DFT results

| formula | space group | case | functional | remark | result | experiment |
|---|---|---|---|---|---|---|
| Sc₂YN₃ | I4/mmm, no. 139 | (001) in-plane biaxial strain of +1.6% | DFT (PBEsol) | without LO-TO splitting | maximum zone-center phonon frequency (no LO-TO splitting) 594 cm^-1 | - |
| Nb₂CSb MAX phase | P6₃/mmc, no. 194 | - | AM05 | - | average DOS within approximately ±0.2 eV of the Fermi level 0.562 states/eV per atom | - |
| Sb₃AsSe₃ | R3m, no. 160 | uniaxially strained by -2.4% along [11̄00] | DFT-LDA | - | energy difference ΔE with respect to the unstrained lattice 1.523 meV atom⁻¹; axial stress under uniaxial loading (tensile positive) -0.687 GPa | - |
| Zr₃Hf₂O₁₀ | R3̄m, no. 166 | 4 GPa | DFT (PBEsol) | - | calculated bandgap energy 3.44 eV | - |
| Ga4AlP5 | Imm2 | -2.4% biaxial strain in the (001) plane | HSE06@PBE | - | calculated minimum direct energy gap 2.458 eV | - |
| CdI2-type MgCl₂ | - | - | HSE06@PBE | - | calculated bandgap energy 6.94 eV | MgCl2 (R-3m): band gap 7.5 eV (estimated from Cl K X-ray emission and absorption spectra) |
| simple cubic Sb | - | - | DFT-LDA | - | VRH Poisson's ratio 0.311 | Sb (R-3m): Poisson's ratio 0.251 |
| NiCo₂Ru₂Si₁₀ | R3m, no. 160 | (0001) in-plane biaxial strain of +1% | r2SCAN meta-GGA | - | average DOS within approximately ±0.4 eV of the Fermi level 0.328 states/eV per atom; energy difference ΔE with respect to the unstrained lattice 2.679 meV atom⁻¹; mean biaxial stress (tension positive) 3.164 GPa | - |
| AlZrHfN₃ | P3m1, no. 156 | - | HSEsol | - | calculated bandgap energy 0.00 eV | - |
| In₆SbAs₅ | P3m1, no. 156 | - | B3LYP | doubtful: the run may have ended in a false, metastable or unconverged electronic or spin state | calculated bandgap energy 0.55 eV | - |
| FeSrNO₂ | P4/mmm, no. 123 | (001) in-plane biaxial strain of +2% | r2SCAN meta-GGA | - | average DOS within approximately ±0.2 eV of the Fermi level 0.441 states/eV per atom; spin polarization near the Fermi level 30.98 %; max. atomic spin moment ms 2.781 Bohr magnetons | - |
| BeCl₂ | P3̄m1, no. 164 | uniaxially strained by +1.6% along [11̄00] | HSE06@PBE | - | calculated minimum direct energy gap 7.663 eV | - |
| Sn₂Ge₂SeTe₃ | Cm, no. 8 | uniaxially strained by -3% along [001] | revPBE | - | directional harmonic mean hole mass ⟨1/mh*⟩⁻¹ 0.314 m_0 | - |
| BiSb | R3m, no. 160 | (112̄0) in-plane biaxial strain of +3% | DFT (PBEsol) | doubtful | energy difference ΔE with respect to the unstrained lattice 12.74 meV atom⁻¹ | - |
| cubic GeTe | Fm-3m | - | r2SCAN meta-GGA | - | calculated minimum direct energy gap 0.174 eV | - |
| NiPdFe₆ | P4/mmm, no. 123 | (001) in-plane biaxial strain of -1.5% | EAM (force field) | doubtful: it relaxed to a cell whose proportions differ from the given one's by over 8% | cell volume per atom 11.9 Å³ per atom | - |